Task: estimate the DFT-PBE result for MnSnSe3 [R3] (no spin).
Answer: cell volume per atom 22.5 Å^3/atom

Task: estimate the DFT-PBEsol result for VFe [Pm-3m] (-0.5% biaxial strain in the (001) plane).
Answer: cell volume per atom 11.4 Å^3/atom
Measurements on unstrained VFe (Pm-3m) find a volume of 12.32 Å³/atom (diffraction).

Q: What does rigid-ion Morse (force field) give for Ba2TiSiO6 [Fm-3m]?
A: The cell volume per atom is 12.1 Å^3/atom.

Task: estimate the GFN1-xTB (tight binding) result for ordered NbW0.5Mo0.5S4 [Pmm2] (+1% uniaxial strain along [100]) (remark: doubtful: this method may have relaxed the cell to another structure than the given one).
Answer: cell volume per atom 16.9 Å^3/atom